Computed values

compound; symmetry; system; functional; remark; result; lab value
In3P2As; No. 119; (100) slab, 4.2 Å slab; GGA-PBEsol; -; "mean NN distance 2.502 angstrom; film thickness (nucleus to nucleus) 4.083 angstrom; minimum interatomic distance 2.476 angstrom"; -
W3Ge2Si4; No. 12; (100) slab, 6.0 Å slab; GGA-PBEsol; -; E_vac − EF 5.00 eV; -
CdI2-type cobalt dioxide; -; sheet, 1-layer slab; r²SCAN+D3(BJ); -; "D(E) averaged from about 0.2 eV below to about 0.2 eV above EF 0.657 states/eV per atom; spin polarization near EF -99.97 %; highest spin moment of any atom 0.733 Bohr magnetons"; -
InAl3N4 (indium aluminum nitride); No. 156; Ti_In, site fraction 1/4; PW91; doubtful: the moment doesn't fit the electron count, so bands are partly filled on this k-mesh; "net spin magnetisation per cell 0.575 Bohr magnetons; highest spin moment of any atom 0.193 Bohr magnetons"; -
Nb6AsP5; No. 5; Vac_Nb^0 (site 1 of 4), 36-atom supercell, referenced to the pure elements; GGA-PBE; doubtful; defect formation enthalpy ΔHf 4.47 eV; -
rock-salt scandium nitride; -; -; LAK; -; "polycrystalline longitudinal elastic wave velocity vl 10.30 km s⁻¹; polycrystalline transverse sound velocity 6.372 km s⁻¹; ΘD (elastic) 921.8 K"; Debye temperature = 721 K
tin carbide; No. 156; B_C (site 1 of 3), site fraction 1/12; PW91; -; D(E) averaged from about 0.4 eV below to about 0.4 eV above EF 0.100 states/eV per atom; -
SrCo2As2; I4/mmm; (101) surface, 11.1 Å film; r²SCAN; -; theoretical energy gap 0.00 eV; -
NbMoS2Se2; No. 187; Sb_Nb, site fraction 1/4; RPBE; doubtful: it includes the strain energy of another functional's geometry; energy of substitution 4.19 eV; -
Pd-Ni compound PdNi2; No. 164; Vac_Pd^0, 27-site supercell; GGA-PBE; -; "D(E) averaged from about 0.4 eV below to about 0.4 eV above EF 1.529 states/eV per atom; spin polarization near EF -65.72 %; net spin magnetisation per cell 15.4 Bohr magnetons; highest spin moment of any atom 0.806 Bohr magnetons"; -
magnesium silicon phosphide; No. 33; (010) slab, 12.1 Å slab; HSE06@PBE; -; CBM depth below vacuum 3.69 eV; -
HfZr2Si3N8; No. 1; -; GGA-PBEsol; -; bulk modulus B0 159 GPa; -
ZrTiN2 (zirconium titanium nitride); No. 123; -; GGA-PBE; -; D(E) averaged from about 0.4 eV below to about 0.4 eV above EF 0.394 states/eV per atom; -
gallium arsenide; -; (110) film, approximately 8 Å thick, with Sb on the outermost As sites; GGA-PBEsol; -; CBM depth below vacuum 3.98 eV; -
InAl3AsPSb2; No. 8; -; PBE+D3; -; cell volume per atom 27.0 Å³ per atom; -
Ge7Si3; Cm; In substituting for Si (site 3 of 3), 1 in 9; r²SCAN; doubtful: it includes the strain energy of another functional's geometry; energy of substitution 0.55 eV; -
HfSnO4 (hafnium tin oxide); No. 30; (010) slab, 7.3 Å slab; vdW-DF-C09; -; theoretical energy gap 2.31 eV; -
zinc-blende ZnS; -; -; HSE06@PBE; -; theoretical minimum direct band gap 3.424 eV; band gap = 3.7 eV (sphalerite, 0 K)
BN; Fmm2; sheet, 2 layers; LDA; -; CBM depth below vacuum 2.10 eV; BN (cubic, F-43m): electron affinity = -0.3 eV
In3Sb3SeS5Te3; -; sheet; PET-MAD-S 1.6 (machine-learned potential); doubtful: the cell and its end members may not have kept one structure; enthalpy of mixing from the two-dimensional end members InSbSe2Te and InSbS2Te of the same structure type 2.618 meV/atom; -
zinc-blende ZnTe; -; (110) slab, 10.7 Å slab; PW91; -; valence band maximum below the vacuum level 5.17 eV; ionisation energy = 5.76 eV ((110) face)
Pt-Cu-Al compound PtCuAl4; No. 97; Sn_Al, site fraction 1/16; GGA-PBE; -; D(E) averaged from about 0.4 eV below to about 0.4 eV above EF 0.349 states/eV per atom; -
GeSi4; No. 166; P_Si (site 2 of 4), site fraction 1/24; GFN1-xTB (tight binding); -; "theoretical maximum gap around the Fermi energy 0.350 eV; theoretical energy gap between occupied and unoccupied states 0.000 eV"; Si0.8Ge0.2 (alloy, amorphous): optical gap = 1.62 eV (film, hydrogenated (a-Si1-xGex:H), glow discharge)
Li4NH; I41/a; (001) surface, 12.3 Å film; HSE06@PBE; -; theoretical energy gap 1.94 eV; -
YScInN3; Imm2; -; HSE03; -; theoretical energy gap 2.05 eV; -
Cs2LiVS4 (cesium lithium vanadium sulfide); No. 70; (100) slab, 4.4 Å slab; revPBE; doubtful: the gap is so narrow that the bands may be crossed or inverted; theoretical minimum direct band gap 0.040 eV; -
Heusler LiAg2Sn; -; -; PBE+D2; -; "D(E) averaged from about 0.2 eV below to about 0.2 eV above EF 0.228 states/eV per atom; mean Fermi velocity ⟨vF⟩ 12.14 10⁵ m/s"; -
rock-salt lutetium bismuthide; -; (001) slab, 6.2 Å slab; GGA-PBE; -; "mean NN distance 3.099 angstrom; film thickness (nucleus to nucleus) 3.656 angstrom; minimum interatomic distance 3.099 angstrom"; -
Ti-Cr-Co compound TiCrCo4; No. 216; Ta_Ti, site fraction 1/4; PET-OMat-S (machine-learned potential); -; energy of substitution 0.18 eV; -
SrCaCd4Sb4 (strontium calcium cadmium antimonide); No. 12; (010) slab, 7.0 Å slab; r²SCAN; -; valence band maximum below the vacuum level 4.22 eV; -
CoZn3O4 (cobalt zinc oxide); No. 6; Al_Zn (site 3 of 3), site fraction 1/12; GGA-PBE; doubtful: it includes the strain energy of another functional's geometry; energy of substitution -2.46 eV; -
HfNbC2 (hafnium niobium carbide); No. 166; (11-20) slab, 8.0 Å slab; GGA-PBE; -; D(E) averaged from about 0.2 eV below to about 0.2 eV above EF 0.286 states/eV per atom; -